double perovskite LiLa2MoO6: theory against experiment

Curie-Weiss temperature
- measured: -45 K (from the Curie regime above about 150 K, from the magnetic susceptibility)
- calculated, r2SCAN+U: 12 K

Volume
- measured: 12.54 Å³/atom (295 K, diffraction)
- calculated, HSE: 12.59 Å³/atom
- calculated, r2SCAN+U: 12.62 Å³/atom
- calculated, r²SCAN: 12.53 Å³/atom
- calculated, r2SCANh: 12.46 Å³/atom